Simulation summary

At the vdW-DF2 level, SrGeS₂ (space group R3̄m, no. 166) shows a mean atomic volume of 26 Å³/atom.
At the PBEsol level, cubic perovskite BaRuO3 (space group Pm-3m) (remark: doubtful) shows a net magnetic moment μ of 0.2 μB per atom. In the lab, it shows a saturation moment per atom of 0.16 μB (3C cubic perovskite).
At the HSE06 level, SrPbC4N4S4 (space group C2) shows a computed band-gap energy of 3.8 eV.
According to r²SCAN, CaHfN₂ (space group R3̄m, no. 166) has a mean atomic volume of 16 Å³/atom.
At the optB88-vdW level, inverse perovskite Sc₃InN ([110] axis strained by -3.6%, remaining dimensions unchanged) (remark: without LO-TO splitting) shows an ω_max(Γ) of 523 cm-1.
According to r²SCAN, YSc₂In₂N₅ (space group R3̄m, no. 166) (under biaxial strain of -1.5% in the (0001) plane) has a lattice constant a of 3.263 Å, a unit cell dimension c of 39.99 Å, a ρ_calc of 6.463 g/cm^3, a mean NN distance of 2.295 Å, a shortest Sc–neighbor distance in the first coordination shell of 2.258 Å and a longest Sc bond length in the first coordination shell of 2.286 Å.
At the PBEsol level, Pb4SiGe5 (space group Cm) shows a lowest zone-centre optic mode frequency (negative when imaginary) of 27.36 cm-1.
According to HSE06, AuAs (space group P3̄m1, no. 164) (lattice parameters set to PtAs values) has a DOS near E_F (about ±0.2 eV) of 0.320 states/eV per atom and an average v_F of 9.788 10⁵ m/s.